Computed values

copper manganese arsenide (#62) by r2SCAN meta-GGA → maximum local magnetic moment 4.03 Bohr magnetons, net magnetization 0.00 T, magnetic energy difference ΔE = E<sub>other</sub> − E<sub>FM</sub> (lowest-energy other order) -242 meV per magnetic atom; vs experiment: ordered moment = 4.3 μB (for Mn, give or take 0.2, at 6 K, by neutron diffraction, on a single crystal of Cu₀.₉₈Mn₀.₉₆As)